Computed values

Compound & Symmetry & Method & Volume [Å³ per atom] & experiment \\
\hline
rhombohedral MgMo$_2$CH$_4$ & R-3m, rhombohedral & DFT (r2SCAN) & 8.4 & - \\
tetragonal LaScZn$_2$ & P4/mmm, tetragonal & DFT (r2SCAN) & 22.1 & - \\
rhombohedral Li$_6$Ca$_2$CdO$_6$ & R-3, rhombohedral & DFT (r2SCAN) & 10.3 & - \\
trigonal dipotassium sulfite (K$_2$SO$_3$) & P-3m1, trigonal & r²SCAN+rVV10 & 17.3 & - \\
hexagonal LaIr$_3$Ga$_2$ & P6/mmm, hexagonal & DFT (r2SCAN) & 17.7 & - \\
tetragonal Tc$_2$AlSi$_2$ & I4/mmm, tetragonal & DFT-PBEsol & 13.1 & - \\
tetragonal TiSnO$_4$ & I-4m2, tetragonal & DFT (r2SCAN) & 12.6 & - \\
CrB-type niobium monoboride & - & r²SCAN+rVV10 & 11.4 & volume 11.39 Å³/atom (diffraction) \\